Calculated properties

When calcite-type BO<sub>3</sub>V in #167 (collinear AFM, moments changing sign from one (0001) plane to the next) is calculated with WC, the calculated E<sub>g</sub> (direct) is 0.398 eV. We ran PBEsol on rhombohedral C<sub>7</sub>Si<sub>6</sub>Sn in #160 (+3% strain applied along the [1-100] axis) and found that its lattice parameter c is 54.15 angstrom, its density is 3.887 g/cm³, its mean nearest-neighbour distance is 1.900 angstrom, its distance from carbon to the closest atom in its first coordination shell is 1.846 angstrom, its longest center-to-vertex distance in the C coordination polyhedron is 2.054 angstrom and its average transverse strain is -0.451 %. We ran PBEsol on a two-dimensional (2D) nanosheet of ordered WSe<sub>1.5</sub>Te<sub>0.5</sub> (-1.5% in-plane uniaxial strain perpendicular to the shortest lattice vector) and found that its unit-cell edge length a is 3.333 angstrom, its cell parameter along the b axis is 5.659 angstrom, its mean nearest-neighbour distance is 2.544 angstrom, its height difference Δz between the highest and lowest atoms is 3.572 angstrom, its distance from tungsten to the closest atom in its first coordination shell is 2.510 angstrom and its longest center-to-vertex distance in the W coordination polyhedron is 2.701 angstrom. When trigonal ordered W<sub>0.5</sub>Mo<sub>0.5</sub>SSe in #156 is calculated with PBE+D3(BJ), the unit-cell edge length a is 3.214 angstrom, the lattice parameter c is 24.87 angstrom, the density is 7.493 g/cm³, the mean nearest-neighbour distance is 2.448 angstrom, the distance from molybdenum to the closest atom in its first coordination shell is 2.405 angstrom and the longest center-to-vertex distance in the Mo coordination polyhedron is 2.523 angstrom. When defect chalcopyrite In<sub>2</sub>Te<sub>4</sub>Zn (external pressure of 3 GPa) is calculated with HSE06@PBE, the calculated E<sub>g</sub> (direct) is 1.484 eV. As measured, In2Te4Zn (I-4) at ambient pressure has a smallest direct gap of 1.87 eV (reflectivity). We ran revTPSS on tetragonal CaO<sub>6</sub>SnSrTi in #99 (remark: doubtful) and found that its m<sub>e</sub>* is 0.66 m0. When rocksalt FNa in #225 is calculated with HSE06, the calculated bandgap energy is 8.20 eV. As measured, it has a band gap of 11.5 eV. We ran r²SCAN on triclinic CoMo<sub>2</sub>NaO<sub>8</sub> in #2 and found that its maximum spin magnetic moment on a single atom is 3.080 Bohr magnetons. We ran PET-MAD-S 1.6 (machine-learned potential) on spinel MgS<sub>4</sub>Sc<sub>2</sub> (lattice parameters set to MgIn<sub>2</sub>S<sub>4</sub> values) (remark: without LO-TO splitting) and found that its highest phonon wavenumber at q = 0 (without LO–TO splitting) is 341 cm-1. We ran PET-MAD-S 1.6 (machine-learned potential) on cubic Ag<sub>3</sub>I<sub>4</sub>Na in #215 (+1.5% (001) biaxial strain) and found that its cell volume per atom is 37.4 Å^3/atom. When tetragonal GePb in #119 (lattice parameters set to PbSi values) is calculated with PBE, the mean nearest-neighbour distance is 2.907 angstrom and the average distance from the Ge site to its 6 nearest neighbors is 2.987 angstrom. When orthorhombic HfO<sub>4</sub>V in #65 (+1.5% strain applied along the [001] axis) is calculated with PBEsol, the density of states within about 0.2 eV of the Fermi energy is 0.543 states/eV per atom, the spin polarization ratio near the Fermi energy is 99.99 %, the maximum spin magnetic moment on a single atom is 1.018 Bohr magnetons, the strain energy per atom is 2.078 meV per atom and the axial stress under uniaxial loading (tensile positive) is 4.444 GPa. When InGaO3 in R-3 (-0.5% biaxial strain in the (0001) plane) is calculated with r²SCAN, the calculated bandgap energy is 2.43 eV. When unstrained InGaO3 (β-Ga2O3 type, C2/m) is measured, the band gap is 3.3 eV (approximate). We ran PBEsol on monoclinic AlInO<sub>3</sub> in #12 and found that its m<sub>e</sub>* is 0.25 m0. When a two-dimensional (2D) nanosheet of ordered Cd<sub>0.5</sub>Zn<sub>0.5</sub>F<sub>2</sub> is calculated with LAK, the calculated E<sub>g</sub> (direct) is 4.668 eV. We ran r²SCAN on tetragonal HfO<sub>6</sub>SnSr<sub>2</sub> in #87 (remark: doubtful) and found that its hole effective mass (harmonic mean over directions) is 1.939 m0. When AuCu3-type In<sub>3</sub>Sc is calculated with PBE, the Poisson's ratio from the Hill-averaged bulk and shear moduli is 0.332, the polycrystalline longitudinal sound velocity is 3.492 km/s, the aggregate shear-wave velocity V<sub>S</sub> is 1.750 km/s and the elastic Debye temperature θ<sub>D</sub> is 204.1 K. When rhombohedral K<sub>6</sub>NbSbSe<sub>8</sub> in #146 is calculated with PBE, the calculated E<sub>g</sub> (direct) is 1.298 eV. We ran r²SCAN on cubic Mg<sub>2</sub>PdPt in #225 (-0.5% strain applied along the [111] axis) and found that its cell volume per atom is 15.5 Å^3/atom. We ran PBE+D4 on rhombohedral ordered AlP<sub>0.5</sub>As<sub>0.5</sub> in #160 and found that its compression modulus is 80 GPa. We ran MACE-MPA-0 (machine-learned potential) on orthorhombic Cu<sub>3</sub>NbS<sub>2</sub>Se<sub>2</sub> in #35 (+1% (001) biaxial strain) and found that its cell volume per atom is 22.8 Å^3/atom. We ran PBEsol on orthorhombic CoFeNi in #44 and found that its density is 9.005 g/cm³, its mean nearest-neighbour distance is 2.442 angstrom, its unit-cell edge length a is 2.442 angstrom, its cell parameter along the b axis is 3.515 angstrom, its lattice parameter c is 7.452 angstrom and its average distance from the Ni site to its 12 nearest neighbors is 2.471 angstrom. We ran HSE06@PBE on Sr2BiNbO6 in I4/m (at 7.5 GPa) and found that its calculated E<sub>g</sub> (direct) is 3.294 eV. When a two-dimensional (2D) nanosheet of SSeSn is calculated with PBE (remark: doubtful), the electron affinity (EA) is 5.90 eV. When trigonal BaCGeO in #156 is calculated with MACE-MPA-0+D3(BJ) (machine-learned potential), the ΔH<sub>f</sub> is -0.62 eV atom⁻¹. We ran PBEsol on wurtzite BeO (-1.6% strain applied along the [0001] axis) and found that its cell volume per atom is 6.8 Å^3/atom. Experiment gives unstrained BeO (P63mc) a volume of 6.90 Å³/atom (diffraction). We ran EAM (force field) on hexagonal CuPb<sub>3</sub>Zr<sub>5</sub> in #193 (external pressure of 1 GPa) (remark: doubtful: it relaxed to a cell whose proportions differ from the given one's by over 8%) and found that its cell volume per atom is 25.9 Å^3/atom. We ran PBE on rhombohedral ordered Sn<sub>0.2</sub>Si<sub>0.3</sub>Ge<sub>0.5</sub> in #160 (-0.75% (11-20) biaxial strain) and found that its unit-cell edge length a is 4.110 angstrom, its lattice parameter c is 50.40 angstrom, its density is 4.601 g/cm³, its mean nearest-neighbour distance is 2.473 angstrom, its distance from silicon to the closest atom in its first coordination shell is 2.401 angstrom and its longest center-to-vertex distance in the Si coordination polyhedron is 2.496 angstrom. When B2 CoFe in Pm-3m (+3% uniaxial strain along [111]) is calculated with PBEsol, the density of states within about 0.2 eV of the Fermi energy is 0.750 states/eV per atom, the average Fermi velocity is 3.681 10⁵ m/s, the spin polarization ratio near the Fermi energy is -59.67 %, the maximum spin magnetic moment on a single atom is 2.729 Bohr magnetons, the strain energy per atom is 9.848 meV per atom and the axial stress under uniaxial loading (tensile positive) is 9.470 GPa. When unstrained CoFe (Pm-3m) is measured, the ordered moment is 2.9 μB (for Fe, ordered alloy, neutron diffraction and magnetometer). We ran LDA on a sheet of Al2SeS and found that its ΔH<sub>f</sub> is -0.79 eV atom⁻¹. We ran LDA on hexagonal As<sub>2</sub>S<sub>3</sub>Y<sub>4</sub> in #187 and found that its cell volume per atom is 24.0 Å^3/atom. We ran PBE on Li3Ba4Co2P6 in Cmcm and found that its net magnetic moment μ is 0.05 Bohr magnetons per atom.